- Co4Nb2O9 (P-3c1): PBE (remark: in its own antiferromagnetic order) net magnetic moment 0.00 μB/atom
- Ni2MnIn (#225): optB86b-vdW net magnetic moment 1.04 μB/atom; vs experiment: saturation moment per atom 1.1 μB (powder, ground-state spontaneous magnetisation)